DFT results

Task: estimate the Stillinger-Weber (force field) result for tetragonal CdHgTe₂ [#115].
Answer: cell volume per atom 34 Å³/atom

Task: estimate the revPBE result for tetragonal MoAl₂ [#139].
Answer: cell volume per atom 16 Å³/atom

As measured, Sc2O3 (Ia-3) at ambient pressure has a volume of 11.96 Å³/atom (diffraction).
Task: estimate the DFT (LDA) result for rhombohedral Sc₂O₃ [#167] (at 15 GPa).
Answer: cell volume per atom 10 Å³/atom

When GeSe (Pnma) at ambient pressure is measured, the volume is 22.91 Å³/atom (diffraction).
Q: What does rVV10 give for cubic GeSe (at 4 GPa)?
A: The cell volume per atom is 22 Å³/atom.

Experimentally, InAs (F-43m) has a volume of 27.79 Å³/atom (diffraction).
Q: What does MS2 give for wurtzite InAs [P63mc]?
A: The cell volume per atom is 28 Å³/atom.

Task: estimate the rev-vdW-DF2 result for orthorhombic Cr₂OTeBr₂ [#25].
Answer: cell volume per atom 24 Å³/atom

When PbZrO3 (Pbam) is measured, the volume is 14.25 Å³/atom (300 K, diffraction).
Q: What does DFT-PBE give for PbZrO3 [P4mm]?
A: The cell volume per atom is 15 Å³/atom.

Q: What does DFT (LDA) give for orthorhombic Pt₆Li₆Zn₂SnGe [#42]?
A: The cell volume per atom is 14 Å³/atom.

Task: estimate the DFT-PBE result for trigonal GaAl₂AsSb₂ [#156] (-2% biaxial strain in the (11-20) plane).
Answer: cell volume per atom 27 Å³/atom

Q: What does PET-OMat-S (machine-learned potential) give for Pb4S2SeTe [Cmmm] (+1% uniaxial strain along [010])?
A: The cell volume per atom is 30 Å³/atom.

Task: estimate the PET-MAD-S 1.6 (machine-learned potential) result for trigonal K₂Sn₂CS [#156].
Answer: cell volume per atom 25 Å³/atom

Task: estimate the PET-OMat-S (machine-learned potential) result for GeSi2O6 [C222] (-1% biaxial strain in the (100) plane).
Answer: cell volume per atom 15 Å³/atom

Q: What does PET-OMat-S (machine-learned potential) give for tetragonal RbCuTiN₂ [#115]?
A: The cell volume per atom is 17 Å³/atom.

Task: estimate the DFT-PBE result for NaCuAl2O4 [P-6m2].
Answer: cell volume per atom 11 Å³/atom

Q: What does PET-OMat-S (machine-learned potential) give for monoclinic Ir₄GeSi₃ [#6]?
A: The cell volume per atom is 15 Å³/atom.

Task: estimate the SevenNet-l3i5 (machine-learned potential) result for monoclinic ZrTiSiGe [#6] (-1.6% uniaxial strain along [010]).
Answer: cell volume per atom 17 Å³/atom